DFT results

formula  symmetry  method  RPA equilibrium volume [Å3/atom]  experiment
NiScSi  Pnma, orthorhombic  the RPA on the volume (on r2SCAN's orbitals)  14.90  volume = 14.81 Å³/atom (diffraction)
Ni₇B₃  P6₃mc, hexagonal  the RPA on the volume (on r2SCAN's orbitals)  9.17  -
In₂ZnTe₄  I4̄, tetragonal  the RPA on the volume (on r2SCAN's orbitals)  33.34  -
Li4SrP2  R-3m  the RPA on the volume (on r2SCAN's orbitals)  17.49  -
Al₁₁O₁₅N  P1, triclinic  the RPA on the volume (on r2SCAN's orbitals)  9.29  -
Co₁₇Zr₂  R3̄m, rhombohedral  the RPA on the volume (on r2SCAN's orbitals)  12.28  -
K2In7  P-3m1  the RPA on the volume (on r2SCAN's orbitals)  29.52  -
γ′-AlNi₃  -  the RPA on the volume (on r2SCAN's orbitals)  11.35  -
Ag₂BaGeTe₄  I222, orthorhombic  the RPA on the volume (on r2SCAN's orbitals)  32.18  -
GaCu₂Sr  R3̄m, rhombohedral  the RPA on the volume (on r2SCAN's orbitals)  20.62  volume = 20.96 Å³/atom (diffraction)
Zn₂Li₃SbO₆  C2/m, monoclinic  the RPA on the volume (on r2SCAN's orbitals)  9.62  -
PdTa  P4/nmm, tetragonal  the RPA on the volume (on r2SCAN's orbitals)  16.22  -
ZrTa2B6  P6/mmm  the RPA on the volume (on r2SCAN's orbitals)  9.41  -
Li₂KAs  Pmmn, orthorhombic  the RPA on the volume (on r2SCAN's orbitals)  23.07  -
SrSiO3  P-1  the RPA on the volume (on r2SCAN's orbitals)  14.08  SrSiO3 (C2/c): volume = 14.92 Å³/atom (293 K, diffraction)
Co₄Nb₃B₇  Cmcm, orthorhombic  the RPA on the volume (on r2SCAN's orbitals)  9.28  volume = 9.40 Å³/atom (diffraction)
In₇Sr₂  P3̄m1, trigonal  the RPA on the volume (on r2SCAN's orbitals)  27.93  -
α-Ga₄GeO₈  -  the RPA on the volume (on r2SCAN's orbitals)  10.82  volume = 10.84 Å³/atom (diffraction)
Th3P4-type Th₃As₄  -  the RPA on the volume (on r2SCAN's orbitals)  24.96  -
TlLi₃Cl₆  R3, rhombohedral  the RPA on the volume (on r2SCAN's orbitals)  20.51  -
Bi3Sb2Te2  C2/m  the RPA on the volume (on r2SCAN's orbitals)  34.18  -
InNa₃Cl₆  P3̄1c, trigonal  the RPA on the volume (on PBEsol's orbitals)  25.23  -
CdMg₂TeSe₂  Cmc2₁, orthorhombic  the RPA on the volume (on r2SCAN's orbitals)  28.88  -
TiAlNaO₄  Pmc2₁, orthorhombic  the RPA on the volume (on PBEsol's orbitals)  9.81  -
ZrGaNaO₄  Pmc2₁, orthorhombic  the RPA on the volume (on PBEsol's orbitals)  11.27  -
HfNa₂Si₂O₇  P1̄, triclinic  the RPA on the volume (on PBEsol's orbitals)  12.39  volume = 12.39 Å³/atom (293 K, diffraction)
Na₄TeO₅  P1̄, triclinic  the RPA on the volume (on PBEsol's orbitals)  12.26  volume = 11.88 Å³/atom (diffraction)
CrTa₂B₂  P4/mbm, tetragonal  the RPA on the volume (on r2SCAN's orbitals)  11.29  -
tetragonal TiH₂  -  the RPA on the volume (on r2SCAN's orbitals)  7.15  volume = 7.25 Å³/atom (diffraction)
NaK₄Cl₅  R3̄m, rhombohedral  the RPA on the volume (on PBEsol's orbitals)  28.96  -
In₂Ba  Imma, orthorhombic  the RPA on the volume (on r2SCAN's orbitals)  31.88  -
KNaO₂H₂  P2₁/m, monoclinic  the RPA on the volume (on PBEsol's orbitals)  12.55  -